First-principles data

Crystal  Space group  Case  measured  Functional  Result
orthorhombic Gd2TiO5  -  -  -  r2SCAN+rVV10  density 6.67 g/cm³; energy above competing phases -24 meV/atom; cohesive energy 7.18 eV/atom
Ca1 Cr2 Hg1 Mg28 O32  Fmmm, #69  -  -  HSE06  theoretical band gap 1.99 eV
Ca3CoC4  C2/m  (311) surface, no spin  -  r²SCAN  work function 2.45 eV
Mg2 Sr2 Zn15  R-3m, #166  -  -  r²SCAN  formation energy -0.19 eV/atom
Ag2 Pd1 Sc1  I4/mmm, #139  -  -  r2SCAN, harmonic  lowest optical phonon at Γ (negative if imaginary) by r2SCAN 99 cm⁻¹; highest phonon at Γ without the LO shift by r2SCAN 216 cm⁻¹; lowest phonon among the waves that double the cell (negative if imaginary) by r2SCAN 69 cm⁻¹; most imaginary phonon (negative, or 0 if there is none) by r2SCAN 0 cm⁻¹; top of the phonon spectrum by r2SCAN 227 cm⁻¹; mean phonon frequency by r2SCAN 137 cm⁻¹
Cr3Ni12Zn  P4/mmm  (100) surface  -  r²SCAN  surface energy 2.42 J/m2
silicon arsenide  P-3m1, #164  -  SiAs (C2/m): band gap 1.45 eV (powder, diffuse reflectance)  HSE06  theoretical least direct gap 2.18 eV
Ga1 Mn1 Ni3  Immm, #71  -  -  r²SCAN  largest atomic moment 3.54 μB; magnetisation 0.96 T; size of the spin polarisation at Fermi level 3 %; lead of parallel spins over the best other order 63 meV per magnetic atom
manganese bismuth telluride  R-3m, #166  -  band gap 0.17 eV (single crystal, 30 K, infrared interband onset)  rev-vdW-DF2  theoretical band gap 0.42 eV
Ag3TaS4  P-43m  -  -  r²SCAN  density 4.67 g/cm³; energy above competing phases -20 meV/atom; cohesive energy 4.12 eV/atom
HfZr5N3  C2/m  -  -  r²SCAN  density 7.68 g/cm³; energy above competing phases 11 meV/atom; cohesive energy 6.83 eV/atom; states at Fermi level 0.42 per eV per atom
In1 Nb3 O9  P21/m, #11  -  -  r2SCAN+rVV10  density 5.77 g/cm³; energy above competing phases 62 meV/atom; cohesive energy 6.44 eV/atom
Mg1 Pb1 Th1  I4/mmm, #139  (1 1 0) slab  -  r²SCAN  work function 3.61 eV
Fe13 Sb3  Pm-3m, #221  -  -  r²SCAN  volume 13.4 Å³/atom
Pt3 Si4  C2/m, #12  neutral point defect V_Pt, Pt-rich  -  r²SCAN  formation energy 1.77 eV
Hg4 S1 Te3  P-4m2, #115  face: (1 1 4)  -  r2SCAN+rVV10  share of the equilibrium shape on {114} 32 %